First-principles data

Q: What does PET-MAD-S 1.6 (machine-learned potential) give for BeAg2GeS4 in I-42m (on the lattice of BeAg2SnS4)?
A: The elastic modulus C44 is 30.32 GPa, the Poisson's ratio (Hill) is 0.279, the aggregate compressional wave velocity V_P is 4.490 km/s, the polycrystalline shear wave velocity is 2.486 km/s and the θ_D^el is 298.1 K.

Task: estimate the M11 result for In5AlAs4Sb2 in Pmm2 (+3.6% shear strain between [010] and [100]).
Answer: theoretical bandgap energy 4.3 eV

Task: estimate the optPBE-vdW result for FeNi2 in P2/m, No. 10 (+1.8% shear strain between [010] and [001]).
Answer: theoretical bandgap energy 0.0 eV

Task: estimate the PET-OMat-S+D3(BJ) (machine-learned potential) result for C4H8N10O8 in P-1, No. 2 (remark: doubtful: it relaxed to a cell whose proportions differ from the given one's by over 8%).
Answer: lowest zone-center optical phonon frequency (negative if imaginary) 66.49 cm⁻¹

Task: estimate the PBEsol result for GaHg2NaS4 in I-42m, No. 121 (+2.25% biaxial strain in the (001) plane).
Answer: cell volume per atom 24 Å³/atom

Q: What does MACE-MPA-0 (machine-learned potential) give for Al2FeCu2 in I4/mmm?
A: The enthalpy of formation is -0.3 eV/atom.

Task: estimate the PBEsol result for NbSi3C4 in R3m, No. 160.
Answer: cell volume per atom 11 Å³/atom

Q: What does r²SCAN+rVV10 give for C4H5N3O2 in P1?
A: The cell volume per atom is 9 Å³/atom.
Experimentally, it has a volume of 9.69 Å³/atom (105 K, diffraction).

Task: estimate the r2SCAN result for Cu2Ta in Fd-3m, No. 227.
Answer: cell volume per atom 14 Å³/atom

Task: estimate the HSE06 result for ordered W0.5Mo0.5O3 in P3m1, No. 156 (P3m1 order with 67% unlike pairs).
Answer: enthalpy of formation -2.0 eV/atom

Q: What does N12 give for BiPbRb in P6_3mc, No. 186 (on the lattice of RbSnBi)?
A: The G_VRH is 9.87 GPa, the E_Hill is 25.36 GPa, the elastic modulus C11 is 35.20 GPa, the elastic modulus C12 is 16.65 GPa, the elastic modulus C13 is 12.35 GPa and the elastic modulus C33 is 26.13 GPa.

Task: estimate the r²SCAN+D3(BJ) result for AsSe in P21/c (at 6 GPa).
Answer: longest Se bond length in the first coordination shell 2.423 angstrom and volume change -18.50 %

Task: estimate the PBEsol result for Ag2TlCsBr4 in I222, No. 23 (remark: without LO-TO splitting).
Answer: top zone-centre optical mode 232 cm⁻¹

Q: What does PBEsol+D3 give for Au4MgSb2 in P4_2/mnm, No. 136?
A: The D(E) averaged from about 0.4 eV below to about 0.4 eV above E_F is 0.290 states/eV per atom.

Task: estimate the HSE06 result for In3Ga3PAs5 in R3 (+1% uniaxial strain along [0001], other dimensions held).
Answer: theoretical E_g (direct) 0.435 eV

Task: estimate the LDA result for MnCo2Sn in Fm-3m (+1.5% biaxial strain in the (111) plane).
Answer: D(E) averaged from about 0.2 eV below to about 0.2 eV above E_F 0.348 states/eV per atom, average Fermi velocity 5.041 10⁵ m/s, spin polarization near E_F 78.61 % and maximum site-projected spin moment 3.034 μ_B
When unstrained MnCo2Sn (L2_1, Fm-3m) is measured, the ordered moment is 3.6 μB (for Mn).

Task: estimate the LDA result for MoNi7 in P-6m2 (-1% biaxial strain in the (0001) plane).
Answer: cell volume per atom 10 Å³/atom

Q: What does r2SCAN give for SnCl3Br in Pmn2_1, No. 31?
A: The average electron effective mass is 0.97 m_e.

Q: What does MS-B86bl give for Ru2As2TeSe in P-1, No. 2 (remark: doubtful: it includes the strain energy of another functional's geometry)?
A: The enthalpy of formation is -0.4 eV/atom.

Task: estimate the vdW-DF3-opt1 result for CoZnCsH6 in P312, No. 149 (at 3 GPa).
Answer: average electron effective mass 0.83 m_e

Task: estimate the LDA result for CH7N7O4 in Pc (at 1 GPa) (remark: doubtful).
Answer: average electron effective mass 5.24 m_e

Task: estimate the r2SCAN result for Ga2Ni3Sc in P6_3/mmc, No. 194 (-2% uniaxial strain along [0001]).
Answer: cell length a 4.067 angstrom, unit cell dimension c 11.10 angstrom, ρ 7.526 g/cc, average nearest-neighbor distance ⟨d_NN⟩ 2.469 angstrom, shortest Sc–X distance (X in the first shell) 2.704 angstrom and longest Sc bond length in the first coordination shell 2.957 angstrom

Q: What does PET-OMat-S (machine-learned potential) give for Al3Ga4Sb4As3 in Imm2, No. 44 (remark: without LO-TO splitting)?
A: The top zone-centre optical mode is 345 cm⁻¹.

Q: What does OFR2 give for HfZrB4 in P6/mmm (-3% biaxial strain in the (10-10) plane, other dimensions held)?
A: The D(E) averaged from about 0.2 eV below to about 0.2 eV above E_F is 0.098 states/eV per atom, the E(ε) − E(0) is 39.74 meV per atom and the direction-averaged in-plane stress σ_ip (positive for tension) is -22.24 GPa.